Calculated properties

Formula; Symmetry; Functional; Result; expt.
YAcO2Cl2; Ima2; r2SCAN; "density 5.88 g/cm³; cohesive energy 6.09 eV/atom"; -
LiRuWO6; R3; r2SCAN; formation energy -1.8 eV per atom; -
Sr2VWO6; I4/m; r2SCAN; "largest atomic moment 1.72 μB; magnetisation 0.00 T; size of the spin polarisation at Fermi level 0.0 %; lead of parallel spins over the best other order -171 meV per magnetic atom"; -
NaBaP; F-43m; r2SCAN+rVV10; volume 32 Å³ per atom; NaBaP (P-62m): volume 28.37 Å³/atom (diffraction)